According to r²SCAN+U+rVV10, CrC3O6 (space group R-3c, #167) has a calculated band gap of 2.9 eV. According to HSE06, La2Re3O9 (space group I23, #197) has a calculated band gap of 1.7 eV. According to HSE06, wurtzite LiI has a calculated band gap of 5.4 eV. When LiI (P63mc) is measured, the optical gap is 6.12 eV (film, exciton spectrum). At the PBEsol level, VFe (space group I4/mcm) shows a calculated band gap of 0.0 eV. According to HSE06, YScO3 (space group R-3, #148) has a calculated band gap of 6.2 eV. As measured, YScO3 (amorphous) has a band gap of 6.0 eV (film). According to r2SCAN, YZnGaO4 (space group P2_1/c, #14) has a calculated band gap of 3.0 eV. According to r2SCAN, Li4Be3O5 (space group C2, #5) has a calculated band gap of 6.7 eV. At the r2SCAN level, pyrochlore Tb2Ru2O7 (remark: 4f levels left out) shows a calculated band gap of 0.1 eV. According to HSE06, CaMnFeHfO6 (space group P2_1, #4) has a calculated band gap of 2.2 eV. According to HSE06, LiZn2InTe4 (space group I-42m, #121) has a calculated band gap of 2.2 eV. According to r2SCAN, GaRuO3 (space group P2/c, #13) has a calculated band gap of 0.6 eV. According to r²SCAN+rVV10, Ag2Hg2GeO5 (space group P2/c, #13) has a calculated band gap of 0.3 eV.